HfCoGe (Pnma), (001) surface, 14.2 Å film / HSE / calculated bandgap 0.0 eV
NiMnBaP2 (I-4m2) / HSE / calculated bandgap 0.0 eV
(110) InAgIrMg surface (F-43m), 9.1 Å thick film / r2SCAN+SOC / calculated bandgap 0.0 eV
SnHgS2 (P-3m1), (11-20) surface, 3.6 Å film / GGA-PBEsol / calculated bandgap 0.9 eV
SrPdF6 (R-3m), (11-20) surface, 3.6 Å film / HSE / calculated bandgap 4.5 eV
manganese aluminum germanide (MnAlGe) (I4mm) / SCAN / calculated bandgap 0.8 eV; vs experiment: MnAlGe (P4/nmm): band gap 0 eV (metallic, no gap)
iron disilicide (FeSi2) (P4/mmm), (110)-oriented surface, 7.6 Å thick film / HSE / calculated bandgap 0.0 eV; vs experiment: FeSi2 (β, Cmce): band gap 0.83 eV (single crystal, indirect, p-type, extrapolated to 0 K, exciton binding energy of 12.6 meV assumed, optical absorption)
(110) Ga2CuPdBa surface (P4/nmm), 8.7 Å thick film / DFT-LDA / calculated bandgap 0.0 eV
(110) ZnCo2Sc3 surface (P4/mmm), 8.7 Å thick film / r²SCAN / calculated bandgap 0.0 eV
OsCrTlO6 (P312) / r²SCAN / calculated bandgap 0.0 eV
Mg2Cd3S3Se2 (R3m), (11-20) surface, 8.3 Å film / r²SCAN / calculated bandgap 2.3 eV
TiSnS3Se (Cm), sheet, 1 layer / HISS / calculated bandgap 0.7 eV
Si2Se (Cmcm), nanosheet, 1 monolayer / HSEsol / calculated bandgap 0.7 eV
Ni16RhIr3W4 (P-43m) / r²SCAN / calculated bandgap 0.0 eV
(100) CuRu4Nb3 surface (I4/mmm), 4.4 Å thick film / HISS / calculated bandgap 0.0 eV
Ti2VMo2 (R-3m), (0001) surface, 9.0 Å film / HSEsol / calculated bandgap 0.0 eV